DFT results

Crystal; Space group; System; Method; Volume [Å³/atom]; experimental value
Zr3Si3N8; Imm2; -; GGA-PBE; 11.9; -
nordenskiöldine (CaB2SnO6); -; -1% isotropic strain within the (10-10) plane; GGA-PBE; 11.3; unstrained CaB2SnO6 (R-3): volume 10.96 Å³/atom (diffraction)
tetragonal Pb4C3Ge; P-4m2; -1% isotropic strain within the (001) plane; r²SCAN; 21.6; -
Mg2AsO5; Pnnm; -3% uniaxial strain along [010]; GGA-PBEsol; 13.0; -
cubic trigermanium tetranitride; I-43d; -2.25% isotropic strain within the (110) plane; MACE-MPA-0 (machine-learned potential); 11.4; -
tetragonal Al2YInN4; P-42m; +1.5% isotropic strain within the (110) plane; PET-OMAD-S (machine-learned potential); 13.6; -
cubic ordered Sn0.5Ge0.5; F-43m; -; GGA-PBEsol; 30.2; -
VTa2NbN4; P3m1; at 1.5 GPa; GGA-PBE; 12.5; -
WZ indium monophosphide; -; -; GGA-PBE; 26.4; InP (F-43m): volume 25.41 Å³/atom (diffraction)
NiAs-type vanadium monophosphide; P6_3/mmc; -; DFT-LDA; 12.7; volume 13.62 Å³/atom (diffraction)
monoclinic ordered Cd0.25Zn0.75O; Pm; +1.5% isotropic strain within the (001) plane; PET-MAD-S 1.6 (machine-learned potential); 12.9; -
tetragonal Ta2LaNaO6; P4/mmm; -1% isotropic strain within the (110) plane; GGA-PBEsol; 12.7; -
cubic ZnNi4Zr; F-43m; +1.6% isotropic strain within the (110) plane; vdW-DF-cx; 12.7; -
orthorhombic MnVZr; Imma; -; GGA-PBEsol; 14.8; -
ilmenite CdSnO3; R-3; -; PBEsol+D3; 13.1; -
hexagonal ordered Ta0.5Nb0.5N; P-6m2; uniaxial [11-20] strain of +4.5%; GGA-PBE; 11.2; -